{"formula": "tetragonal La2AsF2Cl", "sg": "P4mm, no. 99", "xc": "r2SCAN meta-GGA", "theoretical smallest direct gap [eV]": 0.599}
{"formula": "rocksalt SrS", "case": "+1% [001] uniaxial strain", "lab value": "unstrained SrS (NaCl type, Fm-3m): smallest direct gap 4.83 eV (single crystal, 2 K, direct gap at X point)", "xc": "GW (G0W0 from PBEsol)", "theoretical smallest direct gap [eV]": 4.473}
{"formula": "trigonal Zn3MgO4", "sg": "P3m1, no. 156", "case": "(0001) biaxial strain, ε = -0.8%", "lab value": "Mg0.25Zn0.75O (alloy, wurtzite, P63mc): band gap 3.8 eV (film, 300 K, optical absorption)", "xc": "GW (G0W0 from PBEsol)", "theoretical smallest direct gap [eV]": 2.547}
{"formula": "GeSe", "case": "free-standing 2D crystal", "xc": "HSE06+D3(BJ)", "theoretical smallest direct gap [eV]": 3.293}
{"formula": "Li3CuB4C4", "sg": "P2/m", "xc": "GGA-PBE", "theoretical smallest direct gap [eV]": 0.311}
{"formula": "GeGaSbTe4", "case": "free-standing 2D crystal", "xc": "RPBE+SOC", "remark": "doubtful: the gap is so narrow that the bands may be crossed or inverted", "theoretical smallest direct gap [eV]": 0.465}
{"formula": "rhombohedral AlScO3", "sg": "R-3c, no. 167", "case": "under an applied pressure of 5 GPa", "xc": "PBEsol0", "theoretical smallest direct gap [eV]": 6.572}
{"formula": "trigonal In4TeSeS2", "sg": "P3m1, no. 156", "case": "(0001) biaxial strain, ε = +1.5%", "xc": "HSE03", "remark": "doubtful: the step to a band edge, which was taken from another method's bands, may not hold here", "theoretical smallest direct gap [eV]": 0.586}
{"formula": "In2SeS", "sg": "R3m", "case": "+2.25% biaxial strain in the (0001) plane", "xc": "PBE+D3", "remark": "doubtful: the gap is so narrow that the bands may be crossed or inverted", "theoretical smallest direct gap [eV]": 0.114}
{"formula": "wurtzite MgTe", "case": "relaxed from Cmc2_1", "lab value": "band gap 3.49 eV (β, wurtzite, direct)", "xc": "HSE06@PBE", "theoretical smallest direct gap [eV]": 3.136}
{"formula": "trigonal Sn3SSe5", "sg": "P3m1, no. 156", "case": "-1.5% [0001] uniaxial strain", "lab value": "unstrained Sn3SSe5 (alloy, P-3m1): optical gap 1.41 eV (300 K, piezoreflectance)", "xc": "r2SCAN+rVV10", "theoretical smallest direct gap [eV]": 1.055}
{"formula": "orthorhombic Ta2O5", "sg": "Cmmm, no. 65", "case": "(100) biaxial strain, ε = -2%", "lab value": "unstrained Ta2O5 (Amm2): band gap 4.0 eV (powder, diffuse reflectance)", "xc": "HSE06@PBE", "theoretical smallest direct gap [eV]": 4.569}
{"formula": "cubic GaCs3Cl6", "sg": "Fm-3m, no. 225", "xc": "HSE06@PBE", "theoretical smallest direct gap [eV]": 5.201}
{"formula": "Ag4AlGa3O8", "sg": "P-3m1", "xc": "GGA-PBE", "theoretical smallest direct gap [eV]": 1.786}
{"formula": "trigonal Ga2PAs", "sg": "P3m1, no. 156", "case": "under an applied pressure of 1.5 GPa", "lab value": "GaP0.5As0.5 (alloy, F-43m): smallest direct gap 2.04 eV (polycrystal, 1e+17 carriers per cm³, 300 K, electroreflectance)", "xc": "HSE06@PBE", "theoretical smallest direct gap [eV]": 1.683}
{"formula": "half-Heusler FeNbSb", "xc": "GW (G0W0 from LDA)", "theoretical smallest direct gap [eV]": 0.824}
{"formula": "orthorhombic NbTaAu2S6", "sg": "Pmc21, no. 26", "xc": "rev-vdW-DF2", "remark": "doubtful: the gap is so narrow that the bands may be crossed or inverted", "theoretical smallest direct gap [eV]": 0.086}
{"formula": "α-Ga2O3", "sg": "R-3c, no. 167", "case": "+3% shear deformation between [0001] and [1-100]", "lab value": "unstrained Ga2O3 (α (corundum), R-3c): smallest direct gap 5.3 eV", "xc": "HSE06@PBE", "theoretical smallest direct gap [eV]": 4.582}
{"formula": "hexagonal In2SbI", "sg": "P63mc, no. 186", "case": "under biaxial strain of +2% in the (0001) plane, other dimensions fixed", "xc": "PBE+D3(BJ)", "theoretical smallest direct gap [eV]": 0.940}
{"formula": "monoclinic TiSiO4", "sg": "P2, no. 3", "case": "(001) biaxial strain, ε = +1.2%", "xc": "r2SCANh", "theoretical smallest direct gap [eV]": 5.122}
{"formula": "hexagonal AlInN2", "sg": "P-6m2, no. 187", "lab value": "Al0.5In0.5N (alloy, wurtzite, P63mc): optical gap 2.56 eV (film, sputtered on sapphire, degenerate n-type 10^20-10^21 cm-3, Burstein-Moss shifted)", "xc": "HSE06@PBE", "theoretical smallest direct gap [eV]": 2.390}
{"formula": "Na3AuBr4", "sg": "I4/mmm", "xc": "revPBE", "theoretical smallest direct gap [eV]": 1.992}
{"formula": "orthorhombic TiPbO3", "sg": "Amm2, no. 38", "case": "(100) biaxial strain, ε = -3%", "xc": "PBE0", "theoretical smallest direct gap [eV]": 4.070}
{"formula": "orthorhombic ZnCd2SeTe2", "sg": "Imm2, no. 44", "case": "(100) biaxial strain, ε = +1%", "xc": "HSE06@PBE", "theoretical smallest direct gap [eV]": 1.173}